First-principles data

| formula | space group | system | functional | remark | result | expt. |
|---|---|---|---|---|---|---|
| W3KTe3(3-1-21) slab | No. 148 | - | r2SCAN+rVV10 | - | γ_surf 0.65 J/m² | - |
| HfMnO3(11-20) slab | No. 161 | - | r²SCAN | - | γ_surf 1.55 J/m² | - |
| TiAlBiPbO6(11-20) slab | No. 160 | - | r²SCAN | may be polar | γ_surf 2.53 J/m² | - |
| Ta4Ca3O13 | No. 160 | - | HSE06 | - | net magnetization 0.00 μB/atom | - |
| Ti2HgCdB3 | P-3m1 | - | r2SCAN+rVV10 | - | volume 12.7 A^3/atom | - |
| TiSi2 | I4/mmm | (213) surface | r²SCAN | - | WF 4.29 eV | TiSi2 (Fddd): work function 4.53 eV (photoemission in ultrahigh vacuum) |
| Sc2BiRa5O7 | No. 123 | - | r²SCAN | - | volume 21.7 A^3/atom | - |
| Be3SrO4 | No. 190 | point defect V_Be⁰ | r²SCAN | - | net magnetic moment of the vacancy supercell relative to the pristine supercell 2 μ_B | - |
| SnCoMn2Ti4(01-12) slab | No. 166 | - | r²SCAN | - | γ_surf 1.73 J/m² | - |
| BeCoRhO4 | Pnma | - | r2SCAN+U | - | formation energy per atom -1.62 eV/atom | - |
| AlNb3Si2Sb3 | No. 59 | - | r²SCAN | - | calculated density 7.19 g/cc; energy above the convex hull of competing phases 43 meV atom⁻¹; E_coh 4.85 eV/atom; total DOS at the Fermi energy 0.27 per eV per atom | - |
| FeTb2Si2 | No. 12 | - | r²SCAN | - | volume 19.6 A^3/atom | volume 19.24 Å³/atom (diffraction) |